## chalcopyrite CuGaTe2 [I-42d], Mg substituting for Cu, under +2% of biaxial strain in the (001) plane, 1 in 8
SevenNet-l3i5 (machine-learned potential) results
substitutional energy: -1.16 eV

## orthorhombic CuGeO3, F substitutional on O (3-fold site), 1 in every 18 substituted
N12 results
remark: not the ground state; doubtful: the moment doesn't fit the electron count, so bands are partly filled on this k-mesh
calculated largest energy gap near the Fermi level: 0.319 eV
calculated energy separation between the highest filled and lowest empty states: 0.000 eV
measured: undoped CuGeO3 (orthorhombic chain germanate, Pmma): band gap 3.5 eV (optical absorption)

## Cs4ClI3 [Cmmm], neutral I interstitial, 32-atom cell
r²SCAN results
remark: doubtful: the cell, or its vacuum, may be too small for this result
max. displacement of host atoms: 3.688 Å

## Sc4Sb2AsTe [P2/m], Bi substitutional on As, 1 in every 4 substituted
PBEsol results
substitutional energy: 1.26 eV

## CuLuSrSe3 [Cmcm], Te substitutional on Se (5-fold site), 1 in every 18 substituted
PBEsol results
calculated largest energy gap near the Fermi level: 0.870 eV
calculated energy separation between the highest filled and lowest empty states: 0.870 eV

## famatinite Cu3SbS4 [I-42m], Ti substitutional on Sb, 1 in every 4 substituted
r2SCAN+SOC results
remark: doubtful: it includes the strain energy of another functional's geometry
substitutional energy: -3.63 eV

## Li2RbF3 [I4/mmm], (100) facet, 9.6 Å thin film
HSE06 results
valence band maximum below the vacuum level: 8.27 eV

## Ga6Cu8Ni [R-3], (10-11) facet, 11.0 Å thin film
LDA results
mean density of states in a window of roughly ±0.2 eV centred on EF: 0.347 states/eV per atom

## Ba2CuGe2O7 [P-421m], N substituting for O (next to 2 Ge), 1 in 28
HISS results
remark: doubtful
calculated largest energy gap near the Fermi level: 2.836 eV

## GaNb2N [P63/mmc], Zn substitutional on Ga, 25% Zn doping
PBEsol results
length of lattice vector a: 3.111 Å
c-axis lattice parameter: 13.28 Å
mean dopant-site bond length (CN = 12): 2.965 Å
ΔV/V (per-atom volumes): -0.171 %

## Sn2CuCo [P-6m2]
r²SCAN results
formation energy: 0.09 eV atom⁻¹

## InCuAgMg [F-43m]
PBEsol results
cell volume per atom: 17.0 Å^3/atom

## AlAg3 [C2/c]
r²SCAN results
mean density of states in a window of roughly ±0.2 eV centred on EF: 0.252 states/eV per atom

## Hf2Ta2CN3 [P-3m1], (11-20) surface, 6.1 Å film
PBEsol results
γ_surf: 3.00 J/m²

## Ni2CuPt6WMo2 [Cmmm]
PBEsol results
cell volume per atom: 14.0 Å^3/atom

## ordered CdS0.6Te0.4 [Imm2], (100) facet, 4.3 Å thin film
LDA results
electron affinity: 3.84 eV

## Nb2YO6 [C2/m], (010) facet, 7.6 Å thin film
r2SCAN+D3(BJ) results
γ_surf: 1.11 J/m²

## TiNb2Ta3C6 [P-1], B substitutional on C (next to 2 Nb, 3 Ta and 1 Ti), 1 in every 12 substituted
AM05 results
remark: doubtful: it includes the strain energy of another functional's geometry
substitutional energy: 0.16 eV

## HfTa2TiO8 [Cm]
optB88-vdW results
mean density of states in a window of roughly ±0.4 eV centred on EF: 0.270 states/eV per atom

## CuRbO [I4/mmm], Cd substitutional on Cu, 1 in every 12 substituted
LDA results
remark: doubtful: it includes the strain energy of another functional's geometry
substitutional energy: 1.23 eV

## PdGaAl [I4mm]
r²SCAN results
formation energy: -0.51 eV atom⁻¹

## CoFeTi2Sb2 [I-42d], neutral Fe-on-Co antisite, 24-atom supercell, elemental reference states
PBEsol results
formation energy E_f: 0.92 eV

## Al3CuMo2 [P63/mmc]
optB88-vdW results
mean density of states in a window of roughly ±0.4 eV centred on EF: 0.487 states/eV per atom

## BaN3Cl [P21/m], C substitutional on N (3-fold site), 1 in every 18 substituted
r²SCAN results
substitutional energy: 2.58 eV

## TaLaGe [P4/nmm]
PBEsol results
remark: without LO-TO splitting
highest Γ-point phonon frequency: 220 cm-1

## corundum-type V2O3
PBEsol results
calculated band-gap energy: 0.00 eV
measured: V2O3 (phase not stated): band gap 0.6 eV (approximate, insulating phase below about 150 K)

## Ti5Ru4Rh [P4/mmm]
optB88-vdW results
remark: doubtful: it includes the strain energy of another functional's geometry
formation energy: -0.78 eV atom⁻¹

## Ti3Rh4Au [R-3m], (10-10) surface, 5.0 Å film
r²SCAN results
mean density of states in a window of roughly ±0.2 eV centred on EF: 0.582 states/eV per atom

## MgYNi2Si2 [P-3m1], (11-20) surface, 4.0 Å film
LDA results
work function Φ: 4.15 eV

## CoTiP [Pnma], (010) facet, 5.3 Å thin film
r²SCAN results
nearest-neighbor distance averaged over all atoms: 2.280 Å
slab thickness d between the centres of the outermost atoms: 3.707 Å
separation of the closest pair of atoms: 2.105 Å

## FeLaSi3 [I4mm], (100) facet, 4.1 Å thin film
PBEsol+SOC results
remark: doubtful: it includes the strain energy of another functional's geometry
γ_surf: 1.57 J/m²

## Pd3Pt2 [I4/mmm]
PBEsol results
mean density of states in a window of roughly ±0.4 eV centred on EF: 1.622 states/eV per atom